Calculated properties

orthorhombic yttrium nickel carbide YNiC2 (space group Amm2) by PBEsol → density of states within about 0.4 eV of the Fermi level 0.320 states/eV per atom
WO2, sheet, two layers, turned 180°, O over a hollow by PBE0@PBE → electron affinity 4.25 eV
trigonal PtSe2Te2Ti (space group P3m1), 1 + 1 superlattice by PBE (remark: doubtful) → density of states within about 0.4 eV of the Fermi level 0.382 states/eV per atom
tetragonal CoGePtSi (space group P4mm) by PBEsol → density 10.99 g/cm³, mean distance to the nearest neighbour 2.406 Å, lattice constant a 3.264 Å, lattice constant c 5.031 Å, mean distance from Pt to its 6 nearest neighbours 2.492 Å
BaAgBi (space group P63/mmc) by r2SCAN → elastic constant C44 21.83 GPa, Poisson's ratio (Hill average) 0.237, longitudinal speed of sound in a polycrystal 3.067 km/s, transverse speed of sound in a polycrystal 1.801 km/s, elastic Debye temperature 184.3 K [measured: Debye temperature = 173 K (single crystal, calorimetric, low-temperature Cp/T fit with T^3 and T^5 terms)]
AlGaP2 (space group P-4m2), 2 + 2 superlattice by PBE → elastic Debye temperature 473.5 K
InGaSSe, sheet by PBE+D3(BJ) (remark: doubtful) → electron affinity 4.47 eV
rutile titanium dioxide (space group P42/mnm) by r2SCAN (remark: doubtful: it includes the strain energy of another functional's geometry) → formation energy -3.32 eV per atom [measured: formation enthalpy = -945 kJ/mol (rutile, 298 K)]
hexagonal lanthanum yttrium scandium oxide LaYSc2O6 (space group P-6m2), 2 + 2 superlattice by PBE → hole mass (harmonic mean over directions) 2.024 m_e
MgZnPI (space group Pm), 3 + 3 superlattice by SevenNet-l3i5 (machine-learned potential) → volume 28.2 Å³ per atom
cubic BTO by r2SCAN → lattice constant a 3.994 Å, density 6.077 g/cm³, mean distance to the nearest neighbour 2.162 Å, mean distance from Ba to its 12 nearest neighbours 2.824 Å [measured: a = 3.996 Å (cubic perovskite), density = 6.02 g/cm³ (cubic)]
tetragonal potassium copper cadmium sulfide KCuCdS2 (space group I-4m2) by PBEsol → formation energy -0.66 eV per atom